DFT results

| formula | space group | system | measured | functional | remark | result |
|---|---|---|---|---|---|---|
| cubic NbTa<sub>3</sub> | Fm-3m | neutral Ta on the Nb site (Ta<sub>Nb</sub>), 32-atom cell, Nb-rich | - | SevenNet-0 (machine-learned potential) | - | energy of formation 0.05 eV |
| trigonal Ag<sub>2</sub>Li (0001) | P-3m1 | 6.8 Å film | - | PBE+D3 | - | specific surface energy 1.05 J/m^2 |
| cubic RbCs<sub>3</sub>F<sub>4</sub> | Pm-3m | - | - | r2SCAN | - | static ε<sub>r</sub> 9.8 |
| monoclinic Sc<sub>2</sub>Sb<sub>2</sub>S<sub>3</sub>Te<sub>3</sub> | Cm | sheet, 2 layers | - | PBE+D3(BJ) | - | cleaving energy 0.38 J/m^2 |
| ZrTe2 | P-3m1 | under -0.75% of biaxial strain in the (0001) plane | unstrained ZrTe2 (P-3m1): a = 3.946, c = 6.624 Å (single crystal, single-crystal X-ray diffraction) | PBE+D3(BJ) | - | lattice parameter along the a axis 3.846 Å; lattice parameter c 6.566 Å |
| Zr3CN2 | P-3m1 | - | - | PBE | - | E<sub>f</sub> -1.51 eV atom⁻¹ |
| chalcopyrite-type ZnSiP<sub>2</sub> | - | - | - | LDA | - | volume per atom 18.3 Å³/atom |
| cubic Zn<sub>3</sub>MgO<sub>4</sub> | Pm-3m | neutral Li interstitial defect (Li<sub>i</sub>), 32-atom cell | Mg0.25Zn0.75O (alloy, wurtzite, P63mc): band gap 3.8 eV (film, 300 K, optical absorption) | LDA (VWN) | - | calculated largest energy gap near the Fermi level 1.197 eV; calculated electronic gap between occupied and empty levels 0.000 eV |
| ordered InTe0.25Se0.25S0.5 | #8 | 2D form, thickness 1 layer | - | vdW-DF-cx | - | calculated minimum direct energy gap 1.458 eV |
| orthorhombic Al<sub>2</sub>CuRh | Pmm2 | neutral Rh-site vacancy (V<sub>Rh</sub>) (site 3 of 3), 24-atom cell | - | PBE | - | D(E) averaged from about 0.4 eV below to about 0.4 eV above E<sub>F</sub> 0.300 states/eV per atom |
| TiNbRu4Al2 | P4/mmm | neutral Nb vacancy, 32-atom cell | - | WC | - | D(E) averaged from about 0.4 eV below to about 0.4 eV above E<sub>F</sub> 0.739 states/eV per atom |
| trigonal NbTaHfC<sub>3</sub> | P3m1 | - | - | LDA | - | D(E) averaged from about 0.4 eV below to about 0.4 eV above E<sub>F</sub> 0.294 states/eV per atom |
| beta-Li<sub>2</sub>SO<sub>4</sub> | - | - | - | r2SCAN+rVV10 | - | calculated band gap E<sub>g</sub> 6.84 eV |
| triclinic GaBAl<sub>6</sub>P<sub>8</sub> | P1 | - | - | r2SCAN | doubtful | electron effective mass 0.51 m₀ |
| In4SbAs3 | P-43m | - | - | PBE | doubtful | maximum zone-centre phonon frequency ω<sub>max</sub> of the modelled cell 189.9 cm-1 |
| GaAl3N3P | P3m1 | neutral P-on-Al antisite (next to 1 N), 32-atom cell | - | PBE | doubtful: a reported test of magnetic order or of stability may not show what is said of it | max. displacement of host atoms 0.796 Å |